DFT results

TaMoS2Te2 in P-6m2, -1.6% uniaxial strain along [0001] / SCAN / DOS within ~0.2 eV of EF: 0.721 states/eV per atom
LuTaO4 in P-4m2 / vdW-DF-cx / calculated minimum vertical band gap: 2.571 eV
cubic nickel (Ni) in #229 / PBEsol / ρ_calc: 9.320 g/cm^3 / ⟨dNN⟩: 2.386 angstrom / a: 2.755 angstrom / shortest interatomic distance involving Ni: 2.386 angstrom; vs lab value: Ni (Im-3m): a = 2.82 Å (film, 3.5 nm, grazing-angle XRD); Ni (cubic, Fm-3m): density 8.9 g/cm³ (293 K)
orthorhombic YNbCoAu in #38, at a pressure of 3 GPa / LDA / calculated electronic band gap: 0.00 eV